DFT results

With DFT (LDA), we obtain for the (11-20) surface of CdZn3O4 (P3m1) (6.6 Å film) an ionization potential of 6.3 eV.
Calculations on monoclinic SnGeS₂(010) surface (Cm) (3.9 Å film) with WC yield an ionization potential of 4.7 eV.
With HSE06@PBE, we obtain for monoclinic NaBiO₂(001) surface (C2/c) (4.8 Å film) an ionization potential of 5.8 eV.
With DFT-PBE, we obtain for the neutral Se vacancy in a sheet of In₂SeS (36-atom cell) (remark: doubtful) an ionization potential of 5.8 eV.
With DFT-PBE, we obtain for the (001) surface of TiO2(B) (C2/m) (12.7 Å film) an ionization potential of 6.9 eV. Measurements on TiO2 (P42/mnm) find an ionisation energy of 7.36 eV (single crystal, (001) face, photoelectron spectroscopy).
Calculations on the (010) surface of Pb5SSe4 (Immm) (12.4 Å film) with DFT-PBEsol yield an ionization potential of 4.6 eV.
Calculations on the (001) surface of ZrGeO4 (I41/a) (7.9 Å film) with DFT-r2SCAN yield an ionization potential of 7.8 eV.
With HSEsol, we obtain for orthorhombic Pb₂ZrTiO₆(010) surface (Amm2) (8.0 Å film) an ionization potential of 6.2 eV.
Calculations on a sheet of SnBiSbTe4 with DFT-PBE yield an ionization potential of 5.1 eV.
With PBEsol+D3(BJ), we obtain for a two-dimensional crystal of rhombohedral Bi₂Te₃ (R-3m) (2 layers) an ionization potential of 5.0 eV. In experiments on Bi2Te3 (R-3m), the ionisation energy is 5.3 eV (photoemission threshold).
With PBE+D3(BJ), we obtain for a two-dimensional crystal of monoclinic ZrSnS₄ (P2/m) (1 layer) an ionization potential of 6.5 eV.
Calculations on monoclinic Te₂Se(100) surface (C2) (14.4 Å film) with DFT-PBEsol yield an ionization potential of 4.7 eV.
With DFT-PBEsol, we obtain for trigonal InGaNAs(11-20) surface (P3m1) (3.8 Å film) an ionization potential of 5.4 eV.
With DFT-PBE, we obtain for the (11-20) surface of Ga3AsSb2 (P3m1) (8.6 Å film) an ionization potential of 4.7 eV.
Calculations on a sheet of BSb (Fmm2) (1 layer) with DFT-HSE06 yield an ionization potential of 4.7 eV.
Calculations on rock-salt SrTe(110) surface (Fm-3m) (9.4 Å film) with HSE06+D3(BJ) yield an ionization potential of 4.7 eV.